When hexagonal Ge1 In1 N2 Ti4 in P6̄m2, hexagonal is calculated with optB88-vdW (remark: doubtful: it includes the strain energy of another functional's geometry), the E_f is -1.25 eV/atom.
We ran r²SCAN on orthorhombic Mn1 Mo2 Ti1 V4 in Pmmn, orthorhombic and found that its a-axis lattice constant is 3.017 angstrom, its length of lattice vector b is 4.382 angstrom, its c lattice constant is 16.79 angstrom, its density ρ is 7.458 g/cm3, its average nearest-neighbor distance is 2.523 angstrom and its shortest Ti–X distance (X in the first shell) is 2.660 angstrom.
We ran HSE06 on Pb3O4 in P42/mbc (-2% biaxial strain in the (100) plane) and found that its computed energy band gap is 2.15 eV. In the lab, unstrained Pb3O4 (P42/mbc) shows a band gap of 2.1 eV (powder, optical).
When trigonal C6 Ta3 Ti2 W1 in P3̄m1, trigonal ([112̄0] axis strained uniaxially by -0.5%) is calculated with HSE06, the N(E) within ~0.4 eV of EF is 0.256 states/eV per atom, the E_strain is 0.457 meV per atom and the σ_uniaxial (tensile > 0) is -2.767 GPa.
When orthorhombic Fe2 Mn1 Ni4 in Imm2, orthorhombic is calculated with HISS, the N(E) within ~0.2 eV of EF is 0.352 states/eV per atom, the spin polarisation near the Fermi level is -45.26 % and the largest on-site spin moment is 3.837 μ_B.
When Ni12In2AlGa in I4/mmm (-2.4% biaxial strain in the (001) plane) is calculated with PBEsol, the N(E) within ~0.4 eV of EF is 1.038 states/eV per atom, the spin polarisation near the Fermi level is -24.05 %, the largest on-site spin moment is 0.296 μ_B, the E_strain is 9.364 meV per atom and the mean biaxial stress (tension positive) is -5.363 GPa.
When rhombohedral Ge3 Pb1 Te4 in R3m, rhombohedral (at p = 3 GPa) is calculated with BEEF-vdW, the energy at which optical absorption first reaches 10 per micrometre is 1.084 eV, the reflectance at 589 nm is 64.15 %, the refractive index at 589 nm is 5.102, the k (589 nm) is 4.437, the refractive index at 193 nm is 0.865 and the k (193 nm) is 1.732.
We ran PBEsol+SOC on alpha-yttrium dicarbide ([110] axis strained uniaxially by +1%) and found that its N(E) within ~0.2 eV of EF is 0.249 states/eV per atom, its avg. Fermi velocity vF is 9.446 10⁵ m/s, its E_strain is 0.853 meV per atom and its σ_uniaxial (tensile > 0) is 2.072 GPa.